| formula | space group | system | method | remark | volume per atom [Å3/atom] | experiment |
|---|---|---|---|---|---|---|
| β′-AgCd | - | - | PET-OMat-S (machine-learned potential) | - | 19.5 | volume 18.46 Å³/atom (diffraction) |
| Rh | Fm-3m | - | GGA-PBE | - | 14.1 | volume 13.75 Å³/atom (diffraction) |
| ordered ReS0.75Se0.5Te0.75 | P3m1, trigonal | - | PBE+D3(BJ) | - | 19.7 | - |
| selenium (Se) | P3121, trigonal | - | PBE+D3 | - | 25.7 | volume 26.10 Å³/atom (diffraction) |
| La2ScAlO6 | R-3 | - | SevenNet-0 (machine-learned potential) | - | 12.3 | - |
| hcp tungsten | - | - | r²SCAN | - | 16.4 | W (Im-3m): volume 15.85 Å³/atom (298 K, diffraction) |
| ordered In0.75Ga0.25P | P-43m, cubic | (001) in-plane biaxial strain of -2% | GGA-PBEsol | - | 23.5 | - |
| Si3GeN4SeO | P1, triclinic | (100) in-plane biaxial strain of -0.75% | GGA-PBEsol | - | 12.9 | - |
| HgMnV3O10 | C2/m, monoclinic | - | PBE+U | - | 14.0 | - |
| Si2GeC | P-4m2, tetragonal | - | GGA-PBEsol | - | 15.0 | - |
| RbScOSe | Pmm2, orthorhombic | - | MACE-MPA-0 (machine-learned potential) | doubtful: it relaxed to a cell whose proportions differ from the given one's by over 8% | 27.3 | - |
| digallium pentatelluride (Ga2Te5) | I4/m, tetragonal | - | PET-OMat-S (machine-learned potential) | - | 34.0 | - |
| GaVC2 | Cm | +4.5% biaxial strain in the (001) plane | GGA-PBEsol | - | 12.4 | - |
| zirconia (ZrO2) | Pca21, orthorhombic | at p = 7.5 GPa | GGA-PBEsol | - | 10.9 | ZrO2 (Pca21) at ambient pressure: volume 11.28 Å³/atom (diffraction) |
| rock-salt SnSb | Fm-3m | +1% biaxial strain in the (001) plane | PET-OMAD-S (machine-learned potential) | - | 28.6 | unstrained SnSb (Fm-3m): volume 28.79 Å³/atom (diffraction) |
| FeAl6 | Cmcm, orthorhombic | - | MACE-MPA-0 (machine-learned potential) | - | 14.8 | - |
| CaAl2Si2-type BaCd2As2 | P-3m1, trigonal | - | GGA-PBE | - | 28.2 | - |
| AuScSe2 | P3m1, trigonal | - | PET-MAD-S 1.6 (machine-learned potential) | - | 26.1 | - |
| WNb | Pm-3m | - | PET-OMat-S (machine-learned potential) | - | 17.1 | - |
| Zr3C2 | P63/mmc | - | r²SCAN | - | 15.9 | - |
| monoclinic Cu2GeS3 | Cc | - | PET-OMat-S (machine-learned potential) | - | 18.8 | - |
| zirconium nitride (ZrN) | P63/mmc, hexagonal | (11-20) in-plane biaxial strain of -0.5% | r²SCAN | - | 12.0 | unstrained ZrN (Fm-3m): volume 11.99 Å³/atom (diffraction) |
| Au4In | P-6m2, hexagonal | - | r2SCAN+rVV10 | - | 18.3 | - |
| ordered HgSe0.5Te0.5 | P3m1, trigonal | uniaxially strained by +2.4% along [11-20] | PBE+D3(BJ) | - | 32.4 | - |
| Pb3Ge2Se5 | R-3m, rhombohedral | at p = 1.5 GPa | GGA-PBEsol | - | 24.8 | - |
| CdSnS2 | R3m | -1.5% uniaxial strain along [1-100] | PET-OMAD-S+D3(BJ) (machine-learned potential) | - | 24.7 | - |
| ordered In0.5Al0.5Sb | P-4m2, tetragonal | (001) in-plane biaxial strain of -2.25% | r²SCAN | - | 31.5 | - |
| ordered HfGa0.5Al0.5 | Cmmm, orthorhombic | (010) in-plane biaxial strain of +2% | PET-OMAD-S (machine-learned potential) | - | 18.5 | - |
| ordered Ga0.8Al0.2Sb0.2As0.8 | R3m, rhombohedral | - | GGA-PBE | - | 25.3 | - |
| cubic gallium nitride | - | - | PBE+D3 | - | 11.6 | GaN (P63mc): volume 11.52 Å³/atom (diffraction) |
| TaMoW2 | Pmmm, orthorhombic | - | SevenNet-0 (machine-learned potential) | - | 16.5 | - |
| Ge5Si3 | P3m1 | -0.5% uniaxial strain along [11-20] | Tersoff (force field) | - | 21.5 | - |